DFT results

According to PBEsol, BaCaZrPbO6 [C2/m] ((2+2) SL) has a volume of 14.2 Å^3/atom.
According to MEAM (force field), L10 NiFe [P4/mmm] has a volume of 11.5 Å^3/atom. Experimentally, NiFe (P4/mmm) has a volume of 11.49 Å³/atom (diffraction).
At the PBEsol level, TaMo2 [Fd-3m] shows a volume of 16.6 Å^3/atom.
According to GFN1-xTB (tight binding), wurtzite InAs [P63mc] has a volume of 28.1 Å^3/atom. Experiment gives InAs (F-43m) a volume of 27.79 Å³/atom (diffraction).
According to PET-OMat-S (machine-learned potential), Mn3Fe3Co2 [P21/m] (2 + 2 superlattice) has a volume of 10.3 Å^3/atom.
According to PET-OMat-S (machine-learned potential), WCo4Pt [F-43m] has a volume of 12.1 Å^3/atom.
According to HSE06, Ta3Nb3Te2 [R32] ((1+1) SL) has a volume of 18.1 Å^3/atom.
According to rev-vdW-DF2, Ge2SeTe [Pm] has a volume of 26.9 Å^3/atom.